Simulation summary

With DFT-r2SCAN, we obtain for W2UK2O10 (Pnma, orthorhombic) a V/N of 15 Å3/atom. When it is measured, the volume is 15.20 Å³/atom (diffraction).